potassium monoferrite (Immm); r2SCAN+U; calculated smallest direct gap 3.05 eV
Ag3BiSe3 (R3c), element: Ag; r2SCAN, harmonic; frequency of the lowest-lying optic mode at the Brillouin-zone centre (r²SCAN, imaginary taken as negative) 12 cm⁻¹; largest vibrational wavenumber at the Brillouin-zone centre (r2SCAN, LO shift omitted) 201 cm⁻¹; softest cell-doubling zone-boundary phonon in r2SCAN (imaginary frequencies given as negative) 7 cm⁻¹; maximum phonon energy ħω_max (r²SCAN) 204 cm⁻¹
Ga7Te10 (R32); HSE06; calculated smallest direct gap 1.62 eV
Au5Sn7 (C2/m); r2SCAN+rVV10 (remark: with most of the surface rearranged); crystal elongation from the Wulff construction 1.07; flatness of the crystal's equilibrium form 1.01; fraction of the Wulff shape covered by the predominant {hkl} family 21 %; average surface energy of the equilibrium crystal shape 0.704 J/m²; 5 nm particle formation energy 0.072 eV atom⁻¹; sphericity Ψ of the equilibrium particle shape 0.96
Ti8CN2 (C2/m); r²SCAN; E_compound − E_competing phases 40 meV/atom; cohesive energy 5.94 eV atom⁻¹; DOS(EF) 0.39 per eV per atom
Y3AsTe2 (I4/mmm); r2SCAN+rVV10; V/N 28 Å³ per atom
wurtz-kesterite Li2ZnSnS4; HSE06; calculated smallest direct gap 3.38 eV; calculated band gap with SOC 3.37 eV [observed: band gap = 2.87 eV (powder, diffuse reflectance)]
B2 TiCo (Pm-3m), (110) surface, sites: 1; RPA, on RPBE's structures; ΔE_O* (RPA) -2.69 eV
Sc2Co5GaB2 (P4/mbm); r²SCAN; calculated band gap 0.0 eV
Mg2Pd3Au (Cmmm); r²SCAN; V/N 16 Å³ per atom
Cd3ReO6 (P2_1/c); r²SCAN; magnetic moment per atom 0.0 μ_B/atom
HfSe2S (P2_1/m); an optimally tuned hybrid (PBE-based); optimally tuned αSR 30.5 %; ⟨r²⟩ − ⟨r⟩² of the Wannier function used for tuning 2.52 Å²
Mg3Ta2O8 (C2/c); r²SCAN; V/N 12 Å³ per atom
Cu6ZnIn (Pmm2); r²SCAN; shear modulus μ 39 GPa; elastic modulus 107 GPa
La3IrCu5 (P-6m2), V_La[0]; r²SCAN; vacancy-induced Δμ_tot 0.00 Bohr magnetons
Ag2MgO4 (I41/amd); r2SCAN+U+rVV10; bulk modulus K 85 GPa
zinc aluminum telluride (I-4), (102) surface plane, atoms: as cut, against: ZnTe; band alignment in G0W0 (on r2SCAN's bands); ionization energy (G0W0) 6.28 eV; depth of the G0W0 quasiparticle conduction band edge below the vacuum level 3.32 eV; G0W0 conduction band offset relative to ZnTe 0.22 eV; hole barrier height Φh from ZnTe (G0W0) 0.09 eV; limiting energy barrier from ZnTe calculated with one-shot GW 0.09 eV
InHf6N3 (P2_1/m), (201) surface plane; GGA-PBEsol; vacuum work function 4.1 eV
brookite titanium(IV) oxide (Pbca); HSE06; calculated band gap 3.9 eV [observed: band gap = 3.2 eV (brookite)]
Ce2NiGa10 (I4/mmm), (107) surface plane; PET-MAD; ΔE_ads of undissociated N2 (relaxed and computed with an ML potential) -0.30 eV
Hf2ZrAs (Cmcm), (021) surface; r²SCAN; E_surf 1.9 J/m²
Ag16Sn7TaTe16Se8 (Pm); r2SCAN+rVV10 (remark: the magnetic order is undecided); magnetic moment per atom 0.0 μ_B/atom
barium fluosilicate (R-3m); HSE06; V/N 13 Å³ per atom [observed: volume = 13.08 Å³/atom (diffraction)]
AgTaS3 (Cmcm); r²SCAN; calculated band gap 0.0 eV